1. HfGeO₄ in Cmmm: SCAN mean atomic volume 11 A^3/atom [experiment: HfGeO4 (I41/a): volume = 10.34 Å³/atom (diffraction)]
2. FeRhPtAl in Pmmm: GGA-PBEsol calculated bandgap 0.0 eV
3. BiSbAs₂O₁₀ in P1̄, biaxial ε∥ = +1%, (100) plane: GGA-PBE maximum distance from Bi to its first-shell neighbors 2.192 angstrom, out-of-plane strain ε⊥ for the (100) orientation -0.485 %
4. YAl3O6 in R3, -3.6% uniaxial strain along [0001]: LDA (remark: without LO-TO splitting) highest-frequency Γ mode without LO–TO splitting 782 1/cm
5. CeTe in Fm-3m, -0.75% biaxial strain in the (001) plane: GGA-PBEsol DOS near EF (about ±0.2 eV) 3.713 states/eV per atom, mean magnitude of the group velocity on the Fermi surface 1.020 10⁵ m/s, spin polarisation near the Fermi level 72.09 %, largest atomic spin magnetic moment 0.735 μ_B, E_strain 1.790 meV/atom, mean in-plane stress (negative in compression) -1.384 GPa [experiment: unstrained CeTe (Fm-3m): ordered moment = 0.3 μB (for Ce)]
6. K₄ZnP₂ in R3̄m, biaxial ε∥ = +0.5%, (0001) plane: GGA-PBE E_strain -0.011 meV/atom, mean in-plane stress (negative in compression) 0.192 GPa
7. ordered Hf₀.₄Zr₀.₆N in R3̄m, -1.2% uniaxial deformation along [11̄00]: PET-OMAD-S (machine-learned potential) mean atomic volume 12 A^3/atom
8. BP in Fmm2: GFN1-xTB (tight binding) mean atomic volume 16 A^3/atom [experiment: BP (F-43m): volume = 11.77 Å³/atom (diffraction)]